Calculated properties

In experiments on Ba2In2O5 (Ima2), the optical gap is 2.94 eV (at an unstated temperature, by diffuse reflectance spectroscopy, on a polycrystal). With r2SCAN meta-GGA, we obtain for Ga substituting for In (6-fold site) in Ba2In2O5 in Ima2 (1 in 8) a calculated widest DOS gap near the Fermi level EF of 1.475 eV and a calculated occupied-unoccupied gap of 1.475 eV.
With r2SCAN meta-GGA, we obtain for Ti₂Co₈CuNi in #115 (remark: doubtful) a net magnetization of 0.97 Bohr magnetons per atom.
With r2SCAN+D3(BJ), we obtain for a neutral Se monovacancy (site 1 of 6) in Hf₃Zr₂Se₆Te₄ in #156 (45-atom supercell) an average outward relaxation of the first-neighbor shell around the defect of 0.372 Å and a greatest distance moved by any host atom of 0.395 Å.
Calculations on Pt4Se3SO16 in Imm2 with SevenNet-0 (machine-learned potential) (remark: doubtful: it relaxed to a cell whose proportions differ from the given one's by over 8%) yield a V/N of 13.4 Å^3/atom.
With r2SCAN meta-GGA, we obtain for a sheet of NiTa2Se6 a DOS within ~0.4 eV of EF of 0.181 states/eV per atom.
Calculations on a (11-20) film of LaZrPd2Sb2 (about 9 Å thick (on the ordered crystal's own axes), with Lu for the outermost La) with r2SCAN meta-GGA yield a work function of 4.18 eV.
With PBEsol+D3(BJ), we obtain for a neutral In interstitial in In3PAs2 in Cm (36-atom cell, from the pure elements) (remark: doubtful: it includes the strain energy of another functional's geometry) a defect formation enthalpy ΔHf of 1.34 eV.
Calculations on Ba2Ag3HgGa6 in P-6m2 with GGA-PBEsol yield a bulk modulus of 62 GPa.